Calculated properties

| formula | space group | system | functional | remark | result | observed |
|---|---|---|---|---|---|---|
| YI3 | P-31m | on the lattice of BiI3 | hybrid DFT (HSE06) | - | calculated direct gap Eg,dir 3.789 eV | - |
| W2SSe3 | - | nanosheet, -0.8% in-plane uniaxial strain perpendicular to the shortest lattice vector | DFT (PBEsol) | - | directionally averaged hole effective mass (harmonic mean) 0.449 m₀; energy relative to the unstrained structure 0.881 meV atom⁻¹; 2D uniaxial stress σ (positive in tension) -1.072 N/m | - |
| GeTi2O6 | #5 | constrained to the HfTi2O6 lattice | DFT (PBEsol) | - | average nearest-neighbor distance 1.815 Å; average distance from the Ge site to its 4 nearest neighbors 1.792 Å | - |
| PbSrPBr | #25 | - | WC | - | calculated band-gap energy 0.15 eV | - |
| lanthanum titanium aluminum oxide (LaTiAl2O6) | #155 | under 7.5 GPa | LAK | - | near-Fermi-level density of states (DOS, window half-width ≈ 0.2 eV) 0.251 states/eV per atom; spin polarization ratio near the Fermi energy 100 %; largest atomic spin magnetic moment 0.971 μB | - |
| Hf4CN2 | #119 | uniaxial strain ε = -0.75% along [110] | DFT (PBE) | - | mean lateral strain ε_lat 0.227 % | - |
| hafnium titanium oxide (HfTiO4) | #115 | - | GW (G₀W₀@PBE) | - | calculated direct gap Eg,dir 4.034 eV | - |
| Sc2SeTe2 | - | sheet | DFT (PBEsol) | without LO-TO splitting | ω_max(Γ) 256 1/cm | - |
| MoHfO4F2 | #47 | under 2 GPa | PET-OMAD-S (machine-learned potential) | - | average volume per atom 15.3 Å3/atom | - |
| lead aluminum tantalum oxide (Pb2AlTaO6) | #123 | - | DFT (PBE) | doubtful | electron effective mass 0.43 m₀ | - |
| D022 Al3V | - | - | DFT (PBE) | - | E_f -0.29 eV/atom | formation enthalpy -111 kJ/mol (at 298 K, by calorimetry) |
| lithium gold oxide (LiAuO) | #70 | - | DFT (r2SCAN) | - | calculated direct gap Eg,dir 0.962 eV | - |
| tungsten niobium silicide (WNb3Si4) | #6 | - | PET-MAD-S 1.6 (machine-learned potential) | doubtful: it relaxed to a cell whose proportions differ from the given one's by over 8% | E_f -0.47 eV/atom | - |
| intermetallic Zr3Cu | #221 | uniaxial strain ε = -1% along [111] | DFT (r2SCAN) | - | unit-cell parameter a 4.299 Å; ρ_calc 7.048 g/cc; average nearest-neighbor distance 3.026 Å; minimum first-shell distance around Cu 3.026 Å; longest Cu bond length in the first coordination shell 3.054 Å; mean lateral strain ε_lat 0.397 % | - |
| PbHfO2S | P4/mmm | at 3 GPa | DFT (PBE) | - | electron effective mass 0.18 m₀ | - |
| Mo2FeB2 | P4/mbm | +2% uniaxial strain along [100] | DFT (PBE) | - | calculated band-gap energy 0.00 eV | - |
| barium calcium titanium oxide (BaCaTi2O6) | #123 | constrained to the SrCaTi2O6 lattice | DFT (PBEsol) | - | calculated band-gap energy 1.89 eV | - |
| SnGe3 | P-3m1 | +1.6% biaxial strain in the (0001) plane | DFT (r2SCAN) | without LO-TO splitting | ω_max(Γ) 273 1/cm | - |
| Hf2Zr3N5 | C2/m | - | PET-OMat-S (machine-learned potential) | - | VRH shear modulus G 131.8 GPa; modulus of elasticity (Hill average) 334.6 GPa; Poisson's ratio from the Hill-averaged bulk and shear moduli 0.270; vL (polycrystal) 6.551 km/s; vt (polycrystal) 3.678 km/s; ΘD (elastic) 533.1 K | - |
| intermetallic ThGa | #63 | constrained to the ThAl lattice | DFT (PBEsol) | - | near-Fermi-level density of states (DOS, window half-width ≈ 0.2 eV) 0.938 states/eV per atom; Fermi velocity averaged over the Fermi surface 3.586 10⁵ m/s; VRH shear modulus G 42.08 GPa; modulus of elasticity (Hill average) 105.4 GPa; Poisson's ratio from the Hill-averaged bulk and shear moduli 0.253; vL (polycrystal) 3.621 km/s | - |
| δ-AuSn | P63/mmc | - | DFT (PBEsol) | - | near-Fermi-level density of states (DOS, window half-width ≈ 0.2 eV) 0.321 states/eV per atom; Fermi velocity averaged over the Fermi surface 11.43 10⁵ m/s | - |
| lanthanum bismuth iron oxide (LaBiFe2O6) | #146 | (0001)-plane biaxial strain: -1% | DFT (PBE) | - | unit-cell parameter a 5.562 Å; c 13.91 Å; ρ_calc 7.427 g/cc; average nearest-neighbor distance 2.040 Å; minimum first-shell distance around Fe 1.933 Å; longest Fe bond length in the first coordination shell 2.144 Å | - |
| copper indium gallium oxide (Cu2InGaO4) | #12 | uniaxial strain ε = -1% along [001] | DFT (PBEsol) | doubtful | directionally averaged hole effective mass (harmonic mean) 2.394 m₀ | - |
| VOF3 | #14 | - | DFT (LDA) | - | directionally averaged hole effective mass (harmonic mean) 6.189 m₀ | - |
| BiSbO4 | #88 | - | DFT (PBE) | - | electron effective mass 0.75 m₀ | - |
| strontium zirconium tin oxide (Sr3Zr2SnO9) | #123 | - | rigid-ion Morse (force field) | - | lowest zone-center optical phonon frequency (negative if imaginary) 70.56 1/cm | - |
| lead silicide (PbSi9) | #82 | - | DFT (PBE) | doubtful | average high-frequency dielectric constant 15.64; directionally averaged long-wavelength refractive index 3.955 | - |
| barium zirconium titanium oxide (Ba2ZrTiO6) | #225 | - | hybrid DFT (HSE06) | - | calculated direct gap Eg,dir 3.802 eV | - |
| intermetallic Mg2Cu5 | #139 | (001)-plane biaxial strain: +1.5% | DFT (PBE) | - | average volume per atom 14.2 Å3/atom | - |
| vanadium tin sulfide (VSn2S6) | #164 | under 2 GPa | rev-vdW-DF2 | - | average volume per atom 20.0 Å3/atom | - |
| tantalum niobium sulfide (TaNbS5) | #107 | - | DFT (PBEsol) | - | average volume per atom 33.6 Å3/atom | - |
| potassium selenide (K2Se3) | #36 | (010)-plane biaxial strain: -2% | DFT (LDA) | - | longest K bond length in the first coordination shell 3.671 Å; perpendicular strain ε⊥ along the (010) normal 1.870 % | - |